First-principles data

A film with its surfaces parallel to the (110) planes of AuGaAl (about 11 Å thick, with In for the outermost Al) was studied in DFT-PBEsol, where its calculated band-gap energy equals 0.00 eV.

Within HSE06@PBE, KAgBr2 [P-3m1] is found to have a calculated band-gap energy of 3.57 eV.

the TiGe$_2$ (010) surface [Immm] (5.3 Å film) was studied in optB86b-vdW, where its calculated band-gap energy equals 0.00 eV. Measurements on bulk TiGe2 (Fddd) find a band gap of 0 eV (metallic, no gap).

the Mg$_3$ZnSe$_4$ (11-20) surface [R-3m] (7.6 Å film) was studied in PBE+D3(BJ), where its calculated band-gap energy equals 1.36 eV.

Ba4Mg2P3Cl3 [C2/m] was studied in PW91, where its calculated band-gap energy equals 0.18 eV.

A sheet of SnZnSe2 [R3m] (2 layers) was studied in PBEsol+D3, where its calculated band-gap energy equals 0.44 eV.

The (100) surface of Te5Se [C2] (17.5 Å film) was studied in HSE06@PBE, where its calculated band-gap energy equals 0.71 eV.

A two-dimensional structure of Li$_3$AuH$_4$O$_4$ [Cm] (2 layers) was studied in PBE0@PBE, where its calculated band-gap energy equals 1.87 eV.

Within DFT-HSE06, ScCu$_3$In$_2$O$_6$ [C2/m] is found to have a calculated band-gap energy of 2.41 eV.

zinc-blende BP [F-43m] was studied in GW (G0W0 from PBE), where its calculated band-gap energy equals 1.94 eV. In experiments on it, the band gap is 2.0 eV (300 K).

CuAl2-type CrSb$_2$ was studied in DFT (LDA), where its calculated band-gap energy equals 0.00 eV. When CrSb2 (marcasite, Pnnm) is measured, the band gap is 0.07 eV.

K2Mg2SbAs [Imma] was studied in DFT-HSE06, where its calculated band-gap energy equals 2.02 eV.